Calculated properties

NaAg2Cl3 (Immm) by PBEsol -> ΔHf -0.84 eV per atom
CaAu2Si2 (I4/mmm) by HSE06 -> lowest zone-center optical phonon frequency (negative if imaginary) 46.43 cm⁻¹
Zr2TiS3H3I3 (Cm) by optPBE-vdW -> electron band mass 1.34 m_0
NbNi2 (Cmcm), (001) biaxial strain, ε = +1.6% by r2SCAN -> lowest zone-center optical phonon frequency (negative if imaginary) 82.35 cm⁻¹
Zr6AlGa2N3 (C2/m) by TM -> ΔHf -1.19 eV per atom
TaIrSi (F-43m) by PET-OMat-S (machine-learned potential) -> ΔHf -0.71 eV per atom
tin dioxide (Ama2) by r2SCAN (remark: without LO-TO splitting) -> highest-frequency Γ mode without LO–TO splitting 852 cm⁻¹ [expt.: SnO2 (rutile (cassiterite), P42/mnm): highest zone-centre phonon 773 cm⁻¹ (Raman)]
YScZnNi (F-43m) by SCAN (remark: doubtful: it includes the strain energy of another functional's geometry) -> ΔHf -0.42 eV per atom
Pb5SnS5Se (P3m1), (0001) biaxial strain, ε = +1.2% by PBEsol (remark: without LO-TO splitting) -> highest-frequency Γ mode without LO–TO splitting 228 cm⁻¹
HfSe (P-6m2) by HSE12 -> calculated VBM–CBM gap 0.00 eV
HgIn2PbBr4 (C2/m) by optB88-vdW -> volume per atom 34.3 Å^3/atom
In5GaP5As (P3m1), (11-20) biaxial strain, ε = +2% by GFN1-xTB (tight binding) (remark: without LO-TO splitting) -> highest-frequency Γ mode without LO–TO splitting 346 cm⁻¹
Lu3ScIn4 (I4/mmm) by HSE06 -> longitudinal acoustic velocity (polycrystalline average) 3.561 km s⁻¹, speed of sound (shear waves, polycrystal) 2.029 km s⁻¹, Debye temperature from elastic constants 231.1 K
Hf2MnFeRu4 (I4/mmm), on the lattice of Ta2MnFeRu4 by HSE06 -> magnetization M 0.98 μB per atom
Zr2AlC (R3m) by HSE06 -> volume per atom 17.2 Å^3/atom
MgLu2SnO6 (R-3) by LDA -> shear modulus (VRH average) 68.87 GPa, E_VRH 175.1 GPa, C11 262.7 GPa, C12 116.2 GPa, C13 64.57 GPa